Simulation summary

chalcopyrite TlCuSe2
functional: PBEsol
cell volume per atom: 25.2 A^3/atom
experimental value: volume = 24.81 Å³/atom (diffraction)

beta-brass (CuZn) [Pm-3m]
functional: rVV10
cell volume per atom: 13.2 A^3/atom
experimental value: volume = 12.77 Å³/atom (diffraction)

B2 ZrRu
functional: PBEsol
cell volume per atom: 16.9 A^3/atom
experimental value: volume = 17.16 Å³/atom (diffraction)

monoclinic BiCdO2Cl [P2_1/m]
functional: HSEsol
cell volume per atom: 18.4 A^3/atom
experimental value: volume = 18.65 Å³/atom (293 K, diffraction)